Computed values

Compound  Space group  Case  Method  Remark  Result  lab value
monoclinic Zn2SO4  P2/c, monoclinic  ε_biax = -0.75% in the (001) plane  PBE0@PBE  -  calculated band gap 4.33 eV  -
tetragonal yttrium orthotantalate  P-4m2, tetragonal  at 8 gigapascals  PBE  -  volume 11.1 Å³ per atom  YTaO4 (P2/c) at ambient pressure: volume 12.22 Å³/atom (diffraction)
trigonal TiHf2Se4Te2  P3m1, trigonal  -  PBE+D3(BJ)  doubtful  density of states within about 0.2 eV of the Fermi level 0.247 states/eV per atom  -
Co3Ag  P-6m2  -  EAM (force field)  -  lowest optical phonon at the zone centre (negative if imaginary) 70.25 cm⁻¹  -
In2SeS  -  2D sheet  PBE  -  electron affinity 3.80 eV  -
GeSSe  -  sheet  HSE06  doubtful: the step to a band edge, which was taken from another method's bands, may not hold here  calculated smallest direct gap 1.425 eV  -
tetragonal SnMg2SiN4  I-4, tetragonal  -  rev-vdW-DF2  -  volume 12.4 Å³ per atom  -
hexagonal Co6MgGe6  P6/mmm, hexagonal  ε_biax = +0.5% in the (10-10) plane  SevenNet-l3i5 (machine-learned potential)  -  energy relative to the unstrained cell 0.618 meV/atom; mean in-plane stress, positive in tension 1.482 GPa  -
orthorhombic Co6Cu  Cmcm, orthorhombic  -  SevenNet-l3i5 (machine-learned potential)  -  energy of formation 0.17 eV per atom  -
trigonal ReNbS3Se  P3m1, trigonal  -  rev-vdW-DF2  -  density of states within about 0.2 eV of the Fermi level 0.776 states/eV per atom  -
SnZrS4  -  2D sheet  r2SCAN  -  ionization potential 6.92 eV  -
orthorhombic Fe4Li4PAs3  Amm2, orthorhombic  -  MACE-MPA-0 (machine-learned potential)  without LO-TO splitting  top optical phonon 343 cm⁻¹  -
alpha-PbO2-type tin(IV) oxide  -  -1.5% strain applied along the [100] axis  PBEsol  -  static permittivity 12.9  unstrained SnO2 (cassiterite, P42/mnm): static permittivity 14 (natural mineral grains)
zincblende gallium monophosphide  F-43m, cubic  -  GW (G0W0@PBE)  -  calculated smallest direct gap 2.724 eV  smallest direct gap 2.76 eV (300 K)
SnWS3Se  P3m1  -  rVV10  -  density of states at the Fermi level 0.372 states/eV per atom  -
rhombohedral AlGaO3  R3m, rhombohedral  ε_biax = +2% in the (0001) plane  MACE-MPA-0 (machine-learned potential)  -  energy relative to the unstrained cell 10.93 meV/atom; mean in-plane stress, positive in tension 8.430 GPa  -
trigonal SiGe  P3m1, trigonal  ε_biax = +3.6% in the (0001) plane  PBEsol  without LO-TO splitting  top optical phonon 436 cm⁻¹  Si0.5Ge0.5 (diamond-type random alloy, Fd-3m): highest zone-centre phonon 490 cm⁻¹ (film, 300 K, Raman scattering)
orthorhombic Mo3WTe8  Pmm2, orthorhombic  uniaxially strained by +1% along [100], zero transverse strain  PBE  -  calculated band gap 0.86 eV  -
rhombohedral InMgGaO4  R3m, rhombohedral  -  B3LYP  -  calculated band gap 4.05 eV  -
monoclinic SnCdGe2O7  C2, monoclinic  ε_biax = -2.4% in the (001) plane  TASK  -  calculated band gap 3.67 eV  -
monoclinic W4Se7S  Cm, monoclinic  -  PBEsol  -  hole mass (harmonic mean over directions) 0.786 m_e  -
RuCoAl2  Fm-3m  -  PBEsol  -  lowest optical phonon at the zone centre (negative if imaginary) 219.3 cm⁻¹  -
monoclinic ZnCd4SeS4  Cm, monoclinic  -2.4% strain applied along the [010] axis  PBEsol  -  energy relative to the unstrained cell 2.568 meV/atom; uniaxial stress, positive in tension -1.356 GPa  -
beta-trisilicon tetranitride  -  +0.8% strain applied along the [0001] axis  PBE  -  energy relative to the unstrained cell 0.978 meV/atom; uniaxial stress, positive in tension 3.801 GPa  -